First-principles data

Formula, Symmetry, Case, Functional, Remark, Result, measured
Ga3Ni7, C2/m, -, GGA-PBEsol, without LO-TO splitting, top zone-centre optical mode 290 cm⁻¹, -
In8Co2CaSr, Pmm2, -, optB88-vdW, doubtful: it includes the strain energy of another functional's geometry, formation energy -0.2 eV per atom, -
Cu2ZnGeS3Te, Aem2, -, GGA-PBEsol, -, formation energy -0.4 eV per atom, -
GeAs2Te4, R-3m, R-3m order with 20% unlike pairs, MACE-MPA-0 (machine-learned potential), doubtful: it includes the strain energy of another functional's geometry, formation energy -0.1 eV per atom, -
φ-AgIn2, I4/mcm, +0.75% uniaxial strain along [001], r²SCAN+SOC, -, mean atomic volume 22 Å3/atom, unstrained AgIn2 (I4/mcm): volume = 22.17 Å³/atom (diffraction)
WTiS2Se2, P-3m1, "(0001) biaxial strain, ε_∥ = +1%, ε_⊥ = 0", HISS, -, "near-Fermi-level density of states (DOS, window half-width ≈ 0.4 eV) 0.174 states/eV per atom", -
CdPb5SeTe5, P3m1, "(0001) biaxial strain, ε_∥ = -2.4%, ε_⊥ = 0", HSE03, -, calculated min. direct gap 0.932 eV, -
C3H6N8, P-1, at 0.5 gigapascals, r²SCAN+D3(BJ), -, d_max from C to its first coordination shell 1.386 Å; volumetric change -2.157 %, -
AcLi3Sb2, P-3m1, -, GGA-PBEsol, -, calculated min. direct gap 0.622 eV, -
Hf3Ti3CoSb2, P-62m, -, HSE06, -, formation energy -0.4 eV per atom, -
YSO, Pnma, -, GGA-PBEsol, -, formation energy -3.4 eV per atom, Y2SiO5 (C2/c): formation enthalpy = -2868 kJ/mol (high-temperature drop solution calorimetry)
Co2TiSi2, I4/mmm, -, r²SCAN+rVV10, doubtful: it includes the strain energy of another functional's geometry, formation energy -0.6 eV per atom, -